DFT results

| crystal | symmetry | case | method | volume [Å³/atom] | lab value |
|---|---|---|---|---|---|
| Li2NiFeO4 | P2/m | - | r²SCAN+U | 8.8 | - |
| YFe₂SiC | Cmcm, no. 63 | - | r²SCAN | 13.6 | - |
| SrSb2SeF | Cmcm | - | rev-vdW-DF2 | 25.8 | - |
| BaBe2S3 | Cmcm | - | r²SCAN | 20.1 | - |
| BaBiBr | I4/mmm, no. 139 | - | r²SCAN+rVV10 | 34.9 | - |
| BaTiS₃ | P6₃mc, no. 186 | - | r²SCAN+rVV10 | 22.9 | BaTiS3 (P63/mmc): volume = 22.92 Å³/atom (diffraction) |
| Th3PtCd5 | P-62m | - | PBEsol | 24.0 | - |
| Tb₂GeTe | R3̄m, no. 166 | - | r²SCAN+rVV10 | 27.5 | - |
| K₃Na₅Ti₄O₁₂ | P1, no. 1 | - | r²SCAN+rVV10 | 13.8 | - |
| LuMgRhPt | F4̄3m, no. 216 | - | PBEsol | 16.9 | - |
| LiTaSiO₅ | Cc, no. 9 | - | PBE0 | 11.9 | LiTaSiO5 (P21/c): volume = 11.91 Å³/atom (diffraction) |
| Na₇Pd₃As | R3m, no. 160 | treated as non-magnetic | r²SCAN | 27.3 | - |
| Sr2PbSi2 | Cmmm | - | r²SCAN | 28.0 | - |
| NbCoSi | Pnma, no. 62 | - | r²SCAN | 13.2 | - |
| BNH2 | R3m | - | r²SCAN | 6.6 | BNH2 (P43212): volume = 10.14 Å³/atom (diffraction) |
| Br₃F | Cm, no. 8 | - | r²SCAN+rVV10 | 26.4 | - |